DFT results

According to SOGGA, ordered AlP<sub>0.75</sub>As<sub>0.25</sub> in No. 166 has a volume of 16.3 Å³/atom. At the LDA level, TiPdGe in F-43m shows a hole eff. mass (directional harmonic avg.) of 0.841 m_0. At the GLLB-SC level, MgZn3Te4 in P3m1 shows a calculated band gap of 2.11 eV. When MgZn3Te4 (alloy, F-43m) is measured, the band gap is 2.4 eV (UV-vis-NIR transmittance). According to r²SCAN, L12-ordered Ni<sub>3</sub>Co (+2.4% biaxial strain in the (001) plane, other dimensions held) (remark: doubtful: the cells may be in different spin or electronic states, so their differences needn't come from the stated change) has a density of states within about 0.2 eV of the Fermi energy of 1.139 states/eV per atom, a mean carrier speed at the Fermi energy of 2.774 10⁵ m/s, a spin polarisation near the Fermi level of -75.79 %, a maximum site-projected spin moment of 2.083 μB, a strain energy of 14.47 meV atom⁻¹ and an average in-plane normal stress (+ tensile, − compressive) of 7.983 GPa. Experimentally, unstrained Ni3Co (Fm-3m) has an ordered moment of 1.9 μB (for Co, neutron diffraction). According to r²SCAN+D3(BJ), the vanadium sulfide VS<sub>2</sub> in No. 186 has a total magnetic moment per atom of 0.33 μB/atom. At the PET-OMAD-S (machine-learned potential) level, the cadmium mercury zinc sulfide CdHgZn<sub>2</sub>S<sub>4</sub> in No. 82 shows a heat of formation of -0.61 eV per atom. At the PBEsol level, the barium strontium nickel silicide BaSr<sub>3</sub>Ni<sub>4</sub>Si<sub>4</sub> in No. 107 (at 1 GPa) shows a density of states within about 0.4 eV of the Fermi energy of 0.688 states/eV per atom. At the r²SCAN level, the rubidium sodium silver sulfide RbNa<sub>2</sub>AgS<sub>2</sub> in No. 58 shows a heat of formation of -1.00 eV per atom. According to RPA@PBEsol, intermetallic MnPtAg in No. 107 (remark: doubtful: it includes the strain energy of another functional's geometry) has a heat of formation of -0.19 eV per atom. At the r²SCAN+rVV10 level, Ta2HfVN4 in P4mm (on the lattice of Ta2NbVN4) shows a density of states within about 0.2 eV of the Fermi energy of 0.431 states/eV per atom. According to MACE-MPA-0 (machine-learned potential), Zr2VFe3 in R-3m (remark: without LO-TO splitting) has a highest Γ-point phonon frequency of 289 cm-1. According to r²SCAN+SOC, the barium zinc silicide BaZn<sub>4</sub>Si<sub>3</sub> in No. 123 has a calculated band gap of 0.00 eV. According to TM, PbTl<sub>2</sub>Se<sub>2</sub>O<sub>8</sub> in No. 166 has an effective mass of electrons of 0.61 m_0. At the HSE06 level, the lanthanum zinc silicide LaZnSi in No. 109 shows a calculated band gap of 0.00 eV. At the r²SCAN level, intermetallic TaNi<sub>6</sub>Cd in No. 123 shows a volume of 12.2 Å³/atom. At the r²SCAN+rVV10 level, Ag2TeI6 in P-31m shows a volume of 35.9 Å³/atom. According to AM05+U, the strontium magnesium titanium oxide SrMg<sub>2</sub>Ti<sub>2</sub>O<sub>7</sub> in No. 44 (remark: doubtful) has a volume of 11.2 Å³/atom. At the PET-MAD-S 1.6 (machine-learned potential) level, ScTlGeI<sub>6</sub> in No. 149 shows a C44 of 6.15 GPa, a ν<sub>VRH</sub> of 0.306, a polycrystalline longitudinal elastic wave velocity v<sub>l</sub> of 1.968 km s⁻¹, a transverse acoustic velocity v<sub>T</sub> in polycrystalline form of 1.041 km s⁻¹ and a Debye temperature derived from elastic moduli of 99.08 K. At the HSE06+D3(BJ) level, the titanium tin platinum selenide TiSnPtSe<sub>6</sub> in No. 156 (+2.4% biaxial strain in the (0001) plane) shows a volume of 22.2 Å³/atom. According to r²SCAN+D4, SrCu2O2 in I41/amd (+1% uniaxial strain along [001]) has a strain energy of 0.630 meV atom⁻¹ and a σ (uniaxial, tension positive) of 1.397 GPa. According to SevenNet-0+D3(BJ) (machine-learned potential), the barium bismuth tantalum oxide Ba<sub>4</sub>BiTaO<sub>8</sub> in No. 65 (remark: without LO-TO splitting) has a highest Γ-point phonon frequency of 769 cm-1. According to r²SCAN, ZrGa2Ge in I4/mmm has an e-ph resistivity at room temperature (I ∥ ab) of 33.73 μΩ-cm, a phonon contribution to the c-axis resistivity at room temperature of 30.01 μΩ-cm, a λ<sub>ep</sub> of 0.909 and a 300 K electron mean free path of 3.505 nm. At the r²SCAN level, AlBN<sub>2</sub> in No. 31 (-1.5% biaxial strain in the (001) plane, other dimensions held) shows an average nearest-neighbor distance ⟨d<sub>NN</sub>⟩ of 1.623 Å, a minimum distance from N to its nearest neighbors of 1.529 Å and a longest N–X distance (X = first-shell neighbor) of 1.851 Å. At the SOGGA level, the plutonium chloride PuCl<sub>3</sub> in No. 176 (+4.5% biaxial strain in the (0001) plane, other dimensions held) shows a maximum site-projected spin moment of 5.011 μB, a strain energy of 19.63 meV atom⁻¹ and an average in-plane normal stress (+ tensile, − compressive) of 2.777 GPa.